Computed values

LaIrSi in No. 194 by DFT (PBE) -> formation energy -0.92 eV/atom
Rh2Si in No. 62 by r2SCAN meta-GGA -> formation energy -0.75 eV/atom
Li2CrCl3F in C2/m by r2SCAN+U -> formation energy -2.00 eV/atom
Cs3AgI4 in No. 217 by r2SCAN+rVV10 -> formation energy -1.38 eV/atom
Na4AgHgF8 in No. 139 by r2SCAN meta-GGA -> formation energy -2.23 eV/atom
TiSnS3 in No. 62 by r2SCAN+rVV10 -> formation energy -1.12 eV/atom
Tl2HgF4 in No. 123 by r2SCAN meta-GGA -> formation energy -1.64 eV/atom
Rb2LiCuCl6 in No. 225 by r2SCAN+rVV10 -> formation energy -1.62 eV/atom
S2F2 in C2 by r2SCAN+D4 -> formation energy -0.96 eV/atom
Na2PtS2 in No. 36 by HSE06 hybrid DFT -> formation energy -1.01 eV/atom
FeOHCl2 in P1 by r2SCAN+rVV10 -> formation energy -1.20 eV/atom
Ca3P3N7 in C2221 by r2SCAN meta-GGA -> formation energy -1.12 eV/atom
Cs3Mg2ZnBi3 in No. 59 by r2SCAN+rVV10 -> formation energy -0.54 eV/atom
Ca2Pb6Sn11O30 in No. 148 by r2SCAN+rVV10 -> formation energy -1.84 eV/atom
Ni3S2 in No. 113 by r2SCAN meta-GGA -> formation energy -0.39 eV/atom [observed: Ni3S2 (R32): formation enthalpy -216 kJ/mol (give or take 0.017, at 298 K, by oxide-melt solution calorimetry)]
Sc3Ni2Al3 in Cmcm by DFT (PBE) -> formation energy -0.54 eV/atom
MnBrF2 in No. 123 by r2SCAN+U -> formation energy -2.06 eV/atom
Cd2Ni3F15 in No. 1 by r2SCAN+U -> formation energy -1.87 eV/atom
CeAcF6 in No. 11 by DFT (PBEsol) -> formation energy -4.07 eV/atom
Mg2NiRu3Sb2 in No. 115 by r2SCAN meta-GGA -> formation energy -0.21 eV/atom
K2MgSiS4 in C2 by HSEsol -> formation energy -1.28 eV/atom
Sr3Er4O9 in No. 146 by r2SCAN meta-GGA -> formation energy -3.55 eV/atom
RbCaAlF6 in No. 216 by r2SCAN0 -> formation energy -3.91 eV/atom
AgMg2AlS4 in No. 31 by r2SCAN+rVV10 -> formation energy -1.28 eV/atom
K2CoO3 in No. 12 by r2SCAN+rVV10 -> formation energy -1.50 eV/atom
BaSrB2O5 in No. 2 by r2SCAN meta-GGA -> formation energy -3.00 eV/atom
spinel MgRh2O4 in Fd-3m by r2SCAN+U -> formation energy -1.58 eV/atom
ScMg2Al in Fm-3m by r2SCAN meta-GGA -> formation energy -0.03 eV/atom
RbCoFe3O7 in No. 143 by r2SCAN+U -> formation energy -1.53 eV/atom
PbSnSe2 in No. 166 by r2SCAN meta-GGA -> formation energy -0.54 eV/atom
AgHgO2 in No. 14 by r2SCAN meta-GGA -> formation energy -0.26 eV/atom
Li4HgAs2 in No. 51 by r2SCAN meta-GGA -> formation energy -0.61 eV/atom